{"formula": "BiHgLi2", "sg": "F-43m, No. 216", "xc": "GGA-PBE", "cell volume per atom [Å³/atom]": 23.2}
{"formula": "ordered Si0.5Ge0.25Sn0.25", "sg": "P3m1, No. 156", "xc": "r²SCAN", "cell volume per atom [Å³/atom]": 24.0}
{"formula": "LuScO3", "sg": "P3m1, No. 156", "xc": "SevenNet-0 (machine-learned potential)", "cell volume per atom [Å³/atom]": 12.0}
{"formula": "Ru2CaSrO6", "sg": "I-42m, No. 121", "xc": "r²SCAN", "cell volume per atom [Å³/atom]": 11.8}
{"formula": "TiZrHf2N4", "sg": "R3m, No. 160", "case": "uniaxially strained by +0.5% along [11-20]", "xc": "SevenNet-0 (machine-learned potential)", "cell volume per atom [Å³/atom]": 11.3}
{"formula": "CaLi5", "sg": "P6/mmm", "xc": "GGA-PBE", "cell volume per atom [Å³/atom]": 24.3}
{"formula": "tetragonal perovskite SRO", "sg": "I4/mcm, No. 140", "case": "uniaxially strained by -1.2% along [100]", "experiment": "unstrained SrRuO3 (Pnma): volume 12.08 Å³/atom (diffraction)", "xc": "GGA-PBEsol", "cell volume per atom [Å³/atom]": 11.9}
{"formula": "FeTaS2Te2", "sg": "P-6m2", "xc": "LDA", "cell volume per atom [Å³/atom]": 19.2}
{"formula": "AlGaO3", "sg": "R3c, No. 161", "case": "under biaxial strain of -1.5% in the (10-10) plane", "xc": "PET-OMAD-S (machine-learned potential)", "cell volume per atom [Å³/atom]": 8.9}
{"formula": "IrRuSr4O8", "sg": "C2/m, No. 12", "case": "under biaxial strain of -3% in the (010) plane", "xc": "SevenNet-0 (machine-learned potential)", "cell volume per atom [Å³/atom]": 13.9}
{"formula": "ordered Cd0.5Zn0.5Te", "sg": "P3m1, No. 156", "xc": "LDA", "cell volume per atom [Å³/atom]": 30.4}
{"formula": "Al2Ni5Pt", "sg": "R-3m, No. 166", "case": "at p = 4 GPa", "xc": "EAM (force field)", "cell volume per atom [Å³/atom]": 12.1}
{"formula": "FeLaSi", "sg": "P4/nmm, No. 129", "xc": "GGA-PBEsol", "cell volume per atom [Å³/atom]": 19.2}
{"formula": "cesium hexaiodostannate(IV) double perovskite", "case": "under biaxial strain of -1% in the (110) plane", "experiment": "unstrained Cs2SnI6 (Fm-3m): volume 43.67 Å³/atom (293 K, diffraction)", "xc": "PBE+D3", "cell volume per atom [Å³/atom]": 46.8}
{"formula": "VScMg2", "sg": "Pmmm, No. 47", "case": "AFM stacking of FM (100) layers", "xc": "GGA-PBE", "cell volume per atom [Å³/atom]": 20.6}
{"formula": "NbV2Ge2", "sg": "P4/mbm", "xc": "GGA-PBE", "cell volume per atom [Å³/atom]": 15.2}
{"formula": "Ni2SrAs2", "sg": "I4/mmm, No. 139", "case": "under biaxial strain of +2.4% in the (001) plane", "xc": "MACE-MPA-0 (machine-learned potential)", "cell volume per atom [Å³/atom]": 18.3}
{"formula": "ZnMgNBr", "sg": "R3m, No. 160", "case": "at p = 0.5 GPa", "xc": "r2SCAN+rVV10", "cell volume per atom [Å³/atom]": 14.8}
{"formula": "Ta2O5", "sg": "Cmmm", "case": "+4.5% biaxial strain in the (001) plane", "experiment": "unstrained Ta2O5 (Pmmm): volume 12.73 Å³/atom (diffraction)", "xc": "GGA-PBE", "cell volume per atom [Å³/atom]": 15.4}
{"formula": "NiCo3Si8", "sg": "R-3m, No. 166", "case": "uniaxially strained by -2% along [1-100]", "xc": "GGA-PBE", "cell volume per atom [Å³/atom]": 12.8}
{"formula": "Co4NaKSe4", "sg": "C2/m, No. 12", "xc": "GGA-PBE", "cell volume per atom [Å³/atom]": 19.2}
{"formula": "skutterudite-type NiSb3", "xc": "GGA-PBE", "cell volume per atom [Å³/atom]": 24.8}
{"formula": "Eu2OTe", "sg": "R-3m", "case": "+2.4% uniaxial strain along [11-20]", "xc": "MACE-MPA-0 (machine-learned potential)", "cell volume per atom [Å³/atom]": 24.1}
{"formula": "MoSSe", "sg": "P-6m2", "case": "-0.8% uniaxial strain along [1-100]", "xc": "LDA", "cell volume per atom [Å³/atom]": 18.2}
{"formula": "KLiTaNbS6", "sg": "R3", "xc": "SevenNet-0+D3(BJ) (machine-learned potential)", "cell volume per atom [Å³/atom]": 21.5}
{"formula": "L12 Pt3Ti", "case": "under biaxial strain of -2.4% in the (001) plane", "experiment": "unstrained Pt3Ti (Pm-3m): volume 14.80 Å³/atom (diffraction)", "xc": "MACE-MPA-0 (machine-learned potential)", "cell volume per atom [Å³/atom]": 15.0}
{"formula": "Sn2Hf", "sg": "P6_222, No. 180", "xc": "r2SCAN+SOC", "cell volume per atom [Å³/atom]": 22.3}
{"formula": "Sn2Ag3Co3", "sg": "Pmm2, No. 25", "case": "under biaxial strain of +1% in the (100) plane", "xc": "PET-OMat-S (machine-learned potential)", "cell volume per atom [Å³/atom]": 16.5}
{"formula": "La3TiAl2O9", "sg": "Cmmm", "case": "+0.8% biaxial strain in the (001) plane", "xc": "r²SCAN", "cell volume per atom [Å³/atom]": 11.4}
{"formula": "Al4B3P7", "sg": "Cm, No. 8", "case": "under biaxial strain of -0.5% in the (001) plane", "xc": "PET-OMAD-S+D3(BJ) (machine-learned potential)", "cell volume per atom [Å³/atom]": 15.7}
{"formula": "MoWS2Te2", "sg": "P-6m2, No. 187", "xc": "r2SCAN+rVV10", "cell volume per atom [Å³/atom]": 21.5}
{"formula": "PbSi6C7", "sg": "R3m, No. 160", "case": "under biaxial strain of -0.5% in the (0001) plane", "xc": "PET-MAD-S 1.6 (machine-learned potential)", "cell volume per atom [Å³/atom]": 11.3}